Computed values

In₂Na₂O₃Se (Imm2) by MACE-MPA-0 (machine-learned potential) → atomic volume 17.2 Å³ per atom
tin dioxide (P6₂22) by PET-MAD-S 1.6 (machine-learned potential) → atomic volume 22.5 Å³ per atom; vs observed: SnO2 (P42/mnm): volume = 11.91 Å³/atom (diffraction)
Sn₄AuPdSb₄ (C222), +1.2% [010] uniaxial strain by DFT-PBEsol → atomic volume 24.8 Å³ per atom
MoW₃S₃Se₅ (P3m1), -1% [112̄0] uniaxial strain by SevenNet-l3i5+D3(BJ) (machine-learned potential) → atomic volume 18.9 Å³ per atom
SnZnAl₂O₆ (P6̄m2) by MACE-MPA-0 (machine-learned potential) → atomic volume 11.7 Å³ per atom
monoclinic tungsten trioxide (P2₁/c) by PET-OMat-S (machine-learned potential) (remark: doubtful) → atomic volume 14.3 Å³ per atom; vs observed: volume = 13.22 Å³/atom (diffraction)
NbWO4 (Cmmm), -0.8% biaxial strain in the (001) plane by AM05 → atomic volume 11.2 Å³ per atom
SnGeSi₄As₈ (Pm) by DFT-PBE → atomic volume 25.8 Å³ per atom
GeSi₄C₅ (Cm), +3% (100) biaxial strain by DFT-r2SCAN → atomic volume 11.5 Å³ per atom
h-BN-type magnesium oxide by DFT-PBEsol → atomic volume 11.1 Å³ per atom; vs observed: MgO (Fm-3m): volume = 9.34 Å³/atom (296 K, diffraction)
SrMgF4 (Cmc21) by SevenNet-0 (machine-learned potential) → atomic volume 13.9 Å³ per atom; vs observed: SrMgF4 (P21): volume = 13.31 Å³/atom (298 K, diffraction)
AlNO₄ (P6₃mc) by DFT-PBEsol → atomic volume 14.7 Å³ per atom
spinel nickel germanate, +1.5% (001) biaxial strain by CHGNet 0.3.0 (machine-learned potential) → atomic volume 10.5 Å³ per atom
In2Al2P3Sb (Amm2), Ima2 order by PET-MAD-S 1.6+D3(BJ) (machine-learned potential) → atomic volume 24.7 Å³ per atom
Sn₂ZnMgO₆ (R3) by DFT (LDA) → atomic volume 10.9 Å³ per atom
VWGe2Si2 (P4/mmm), -1% biaxial strain in the (001) plane by optB88-vdW → atomic volume 14.3 Å³ per atom